Simulation summary

compound, space group, system, theory, remark, V/N [A^3/atom], observed
ordered AlAs₀.₇₅Sb₀.₂₅, "Pmm2, orthorhombic", -, GGA-PBEsol, -, 24.4, -
Fe, Fm-3m, -, GGA-PBEsol, doubtful, 10.0, volume = 11.58 Å³/atom (diffraction)
Ta2VTiSi4, Pmm2, -, r2SCAN meta-GGA, -, 14.9, -
cubic BaTiO3, Pm-3m, -, SevenNet-l3i5 (machine-learned potential), -, 13.1, "volume = 13.14 Å³/atom (298 K, diffraction)"
Ta₂NbSi₆, "C222, orthorhombic", -2% equibiaxial strain in (001), r2SCAN meta-GGA, -, 14.0, -
Hf₄CN₃, "R3̄m, rhombohedral", -, GGA-PBEsol, -, 11.6, -
Mn3SnC, Pm-3m, -2% biaxial strain in the (001) plane, PET-OMat-S (machine-learned potential), -, 11.5, -
HfTaNb2C4, P-6m2, -, SevenNet-0 (machine-learned potential), -, 13.7, -
monoclinic InSe, -, -, PET-OMat-S+D3(BJ) (machine-learned potential), -, 25.3, -
SnCdSSe, "Pmm2, orthorhombic", -, revPBE, -, 33.6, -
SrMg2N2, P4mm, -1% uniaxial strain along [100], GGA-PBEsol, -, 16.1, -
Mn₂FeNi₃, "Pmmm, orthorhombic", -, MEAM (force field), -, 11.6, -
RuIr₃GeSi₃, "R3, rhombohedral", -, DFT-LDA, -, 13.3, -
HfSiO₄, "Fmmm, orthorhombic", -, GGA-PBE, -, 23.9, HfSiO4 (I41/amd): volume = 10.73 Å³/atom (diffraction)
VMnB₄, "Pmmm, orthorhombic", +1.2% equibiaxial strain in (100), GGA-PBE, -, 7.9, -
CdMn₃Rh₈O₁₆, "P4̄m2, tetragonal", -, PBE+U, -, 12.0, -